How well do first-principles methods describe ErVB4 (Pbam)?

Volume: calculated: PBE 9.87 Å³/atom; r2SCAN 9.8 Å³/atom | lab: 9.90 Å³/atom (293 K, diffraction)